Simulation summary

BaNi2(AsO4)2 [R-3] by r2SCAN+U+rVV10 → largest local moment 1.71 μB, saturation magnetic polarisation J$_{s}$ 0.00 T, energy of the lowest non-ferromagnetic order relative to the ferromagnetic state -4 meV per magnetic atom [experimental value: ordered moment 2 μB (for Ni, 4.2 K, neutron diffraction)]